CsCuZrSe3 (cesium copper zirconium selenide) [#63] by r²SCAN+rVV10 → formation energy per atom -1.3 eV per atom
Li2Si3B2O10 [#5] by PBE0 → calculated minimum direct band gap 8.88 eV, ρ_calc 2.68 g/cc
Tl2P2S6 [#71] by G0W0 with spin-orbit coupling → calculated band gap Eg 3.0 eV
ordered Ba0.5Ca0.5 [#221] by r2SCAN meta-GGA → ρ_calc 2.69 g/cc, E_coh 2.01 eV per atom, Fermi-level density of states 1.74 per eV per atom
MgMoB3 (magnesium molybdenum boride) [#63] by r2SCAN meta-GGA → net spin moment 0.0 μ_B/atom
Rb2HgCdBr6 (rubidium mercury cadmium bromide) [#225] by r²SCAN+rVV10, averaged at 300 K → mean hole effective mass mh* 0.59 m_0
SrIn2 intermetallic [#194] by r²SCAN+rVV10 → average volume per atom 29 Å³ per atom
HgICl [#24] by r²SCAN+rVV10 → average volume per atom 34 Å³ per atom
Rb2Au3Sb (rubidium gold antimonide) [#160] by DFT (PBE) → net spin moment 0.0 μ_B/atom
LiCu5I6 [P3m1] by r²SCAN+D4 → average volume per atom 27 Å³ per atom
ordered MnSe0.5S0.5 [#187] by r2SCAN meta-GGA → calculated band gap Eg 1.1 eV
YRuRhB2 [Fdd2] by DFT (PBE) → signed spin polarisation of the current (majority +, minority −) 0.0 %
germanium disulfide (GeS2) [#26] by r²SCAN+rVV10 → ρ_calc 3.29 g/cc, energy relative to competing phases 35 meV/atom, E_coh 3.77 eV per atom [measured: GeS2 (orthorhombic, Fdd2): density = 2.94 g/cm³ (single crystal); GeS2 (phase not stated): cohesive energy = 3.63 eV per atom (heats of formation)]
Na2Au8InAl7 intermetallic [#1] by r2SCAN meta-GGA → formation energy per atom -0.4 eV per atom
ZrBrCl2 [#63] by optB86b-vdW → ρ_calc 3.63 g/cc, energy relative to competing phases 10 meV/atom, Fermi-level density of states 0.30 per eV per atom
bismuth trifluoride (BiF3) [#194] by DFT (PBEsol) → ρ_calc 8.62 g/cc [measured: BiF3 (phase not stated): density = 8.3 g/cm³]
Li3H(OH)2 [#11] by r²SCAN+D4 → net spin moment 0.0 μ_B/atom
ScAl2BO2 [#164] by r2SCAN meta-GGA → ρ_calc 3.25 g/cc
Th2Mo2C3 [C2/m] by PBEsol, at 300 K with vibrations → mean atomic volume at T = 300 K from the PBEsol functional with lattice vibrations 15.74 Å³ per atom
Cs2Pb2Sn2O7 (cesium lead tin oxide) [#164] by r²SCAN+rVV10, calibrated → tin-119 chemical isomer shift 0.49 mm/s
ScMgAu3 [I4mm] by r2SCAN meta-GGA → formation energy per atom -0.7 eV per atom
CsCuCd2Te3 (cesium copper cadmium telluride) [#40], compare: mixture by LDA against the same mixture relaxed again → energy above the competing phase assemblage in the local-density approximation 63 meV/atom
La2MgNi2 intermetallic [#127], element: Ni by r²SCAN, with a core hole → mean Ni 2p3/2 core-level binding energy from core-hole calculations 852.17 eV, range of Ni 2p3/2 core-level binding energies across sites 0.00 eV
silver tetrafluoroaurate (AgAuF4) [#127] by r²SCAN+rVV10 → average volume per atom 14 Å³ per atom [measured: AgAuF4 (I4/mcm): volume = 15.12 Å³/atom (diffraction)]
BaCdO2 [Cmcm] by an independent-particle absorption spectrum (r²SCAN, shifted to HSE06's gap) → ion-clamped dielectric constant within the independent-particle approximation (IPA) 3.85, long-wavelength birefringence in the independent-particle approximation 0.132, n(0) (IPA) 1.96, polarization anisotropy of the absorption onset 0.96 eV, calculated blueshift of the optical absorption onset from the electronic band gap 0.80 eV
CoSbTe [#198] by HSE06 hybrid DFT → calculated band gap Eg 0.8 eV
K3SrPd intermetallic [#164] by r²SCAN+rVV10 → ρ_calc 1.85 g/cc, energy relative to competing phases 62 meV/atom, E_coh 2.00 eV per atom, Fermi-level density of states 0.64 per eV per atom
BaPbSn2O6 [Imm2], temperature: 300, carriers: electrons, doping: 19 by r2SCAN meta-GGA → AMSET electron mobility along the second-best axis at 300 K 60 cm²/Vs, fraction of electron scattering due to polar phonons in the pure crystal at 300 K 96 %, AMSET-calculated mobility at 300 K for an electron concentration of 10¹⁹ cm⁻³ 111 cm²/Vs, AMSET n-type conductivity at 300 K for n = 10¹⁹ cm⁻³ 179 S/cm, electron deformation potential 11.10 eV, AMSET input high-frequency relative permittivity 4.8
LiBi intermetallic [#123] by isotropic Eliashberg theory in PBEsol, with spin-orbit coupling → superconducting transition temperature from isotropic Eliashberg theory including spin-orbit coupling 1.4 K
Mo4Ni3Al5B4 (molybdenum nickel aluminum boride) [#25] by r2SCAN meta-GGA → average volume per atom 12 Å³ per atom
Rb4Hf3Se14 (rubidium hafnium selenide) [#15] by r²SCAN+rVV10 → net spin moment 0.0 μ_B/atom
Li2CeBr2Cl4 [#12], non-spin-polarized by r²SCAN+rVV10 → average volume per atom 25 Å³ per atom